First-principles data

According to PBE+D3(BJ), a 2D sheet of Janus PtSSe (space group P3m1) (3 layers) has an average nearest-neighbour interatomic distance of 2.447 Å, an out-of-plane distance between the outermost atoms of 12.15 Å and a mean interlayer d-spacing of 4.806 Å.
According to rSCAN, NaAg3Ge2S6 (space group P1) (remark: doubtful: it includes the strain energy of another functional's geometry) has a formation energy per atom of -0.5 eV/atom.
At the GGA-PBEsol level, a (001)-cut slab of HfTa2Si6 (about 13 Å thick ({0001} on the underlying hexagonal axes), with V for the outermost Si) shows an average nearest-neighbour interatomic distance of 2.584 Å, an out-of-plane distance between the outermost atoms of 11.30 Å and a nearest-neighbour distance from a substitution site to the rest of the slab of 2.575 Å.
According to GGA-PBEsol, the (001) surface plane of rutile molybdenum dioxide (4.0 Å film) has a surface energy of 1.7 J/m2.
At the AM05 level, the (001) surface plane of rock-salt hafnium nitride (space group Fm-3m) (6.8 Å film) (remark: doubtful: it includes the strain energy of another functional's geometry) shows a surface energy of 1.7 J/m2.
When MnSe (NaCl type, Fm-3m) is measured, the band gap is 2.5 eV. At the LAK level, manganese selenide (MnSe) (space group P-3m1) shows a computed widest DOS gap near the Fermi level EF of 0.821 eV and a computed gap between the highest occupied and lowest unoccupied levels of 0.821 eV.
When RbCl (Fm-3m) is measured, the electron affinity is 0.5 eV (film, photoelectric yield with synchrotron radiation). According to vdW-DF-cx, the (001) surface plane of B1 rubidium chloride (13.1 Å film) has a CBM depth below vacuum of 0.5 eV.
At the PET-OMAD-S (machine-learned potential) level, Sc3InN4 (space group Pm-3m) shows a GH of 136.8 GPa, a VRH-averaged elastic modulus E of 333.6 GPa, an alloy formation enthalpy from the Fm-3m parent compounds InN and ScN of 66.62 meV per atom, a ν (Hill average) of 0.219, a longitudinal acoustic velocity (polycrystalline average) of 8.314 km/s and a S-wave velocity of the polycrystalline material of 4.987 km/s.
According to revTPSS, the neutral point defect O_i in Mo2S3Se (space group P3m1) (24-atom cell, from the pure elements) (remark: doubtful: it includes the strain energy of another functional's geometry) has an energy of formation of 1.8 eV.
At the GGA-PBE level, the (100) surface plane of Na2La2Sb2O (space group Imm2) (4.7 Å film) shows a CBM depth below vacuum of 2.2 eV.
At the PBE+D3 level, the (11-20) surface plane of InGaAlSb3 (space group P3m1) (4.4 Å film) shows a CBM depth below vacuum of 3.5 eV.
At the GGA-PBE level, Mg2CdZnO4 (space group P4mm) shows a lattice constant a of 3.130 Å and a lattice constant c of 9.011 Å.
According to r²SCAN, the neutral point defect Vac_As (next to 3 Al and 1 In) in In2Al4P3As3 (space group Cm) (36-atom cell, from the pure elements) has an energy of formation of 4.1 eV.
According to PBE+D3(BJ), the point defect Cl_S (site 2 of 2) in Pt2S2SeTe (space group P3m1) (1 in 8) has an energy of substitution of 0.5 eV.
According to DFT-LDA, the (010) surface plane of CoNiGeSi (space group Pmc21) (11.5 Å film) has a work function φ of 4.7 eV.
At the MACE-MPA-0 (machine-learned potential) level, a neutral Si-on-Mg antisite in chalcopyrite MgSiAs2 (space group I-42d) (32-atom cell, from the pure elements) shows an energy of formation of 1.9 eV.
At the GGA-PBEsol level, the point defect As_Si (site 3 of 3) in CSi7 (space group R3) (1 in 28) shows an energy of substitution of 0.4 eV.
At the GGA-PBE level, the (110) surface plane of ZrTiSi4 (space group F222) (4.3 Å film) shows a work function φ of 3.3 eV.
According to GGA-PBE, the neutral point defect S_i in 1T-niobium disulfide (under +1% of biaxial strain in the (0001) plane, 27-atom cell, Nb-rich) (remark: doubtful: it includes the strain energy of another functional's geometry) has an energy of formation of 4.5 eV.
According to PBE+D3(BJ), the (11-20) surface plane of wurtzite copper(I) chloride (space group P63mc) (3.7 Å film) (remark: doubtful: it includes the strain energy of another functional's geometry) has a surface energy of 0.3 J/m2.
At the PBE0@PBE level, the (0001) surface plane of Ba3GaN3 (space group P63/m) (5.7 Å film) shows a computed electronic band gap of 2.4 eV.
According to mBJ, TiSnSi8C10 (space group Pm) has a conduction-band effective mass of 0.57 m_e.
According to GGA-PBE, LaLuAl2O6 (space group Imm2) has an orientationally averaged effective hole mass (harmonic average) of 0.994 m_e.
At the PBE+D3(BJ) level, a 2D sheet of platinum disulfide (PtS2) (space group P-3m1) (1 layer) shows a conduction-band effective mass of 0.39 m_e.
According to GGA-PBEsol, the point defect Ni_Zn in MgCdZnO3 (space group Cm) (1 in 6) has a total magnetic moment per cell of 2.074 μ_B and a maximum site-projected spin moment of 1.490 μ_B.
At the GGA-PBEsol level, MgAl2 (space group I41/amd) (under +1.5% of biaxial strain in the (001) plane) shows a D(E) averaged from about 0.4 eV below to about 0.4 eV above EF of 0.410 states/eV per atom.
At the DFT-LDA level, Na2LiSn (space group P63/mmc) shows a single-crystal elastic constant C33 of 37.09 GPa and a single-crystal elastic constant C44 of 10.10 GPa.
According to MACE-MPA-0 (machine-learned potential), the neutral point defect Vac_Sc (site 2 of 2) in LaGaSc2O6 (space group R3) (40-atom cell, from the pure elements) has an energy of formation of 11.3 eV.
According to GGA-PBE, InAlSb2 (space group Cm) has a mean atomic volume of 26 Å³ per atom.
In the lab, KCl (Fm-3m) shows an ionisation energy of 8.6 eV (slow-electron absorption). According to PBE+D3(BJ)-ATM, the (110) surface plane of rock-salt potassium chloride (11.3 Å film) has an ionisation energy of 5.8 eV.
According to GGA-PBE, a neutral O vacancy (site 2 of 2) in SiO2 (space group I-4) (36-atom cell) has an average displacement of first-nearest-neighbor atoms away from the defect site of -0.340 Å and a largest host-atom relaxation distance of 0.923 Å.
At the GGA-PBEsol level, the (100) surface plane of Ta5VC6 (space group C2/m) (6.6 Å film) shows a D(E) averaged from about 0.2 eV below to about 0.2 eV above EF of 0.425 states/eV per atom.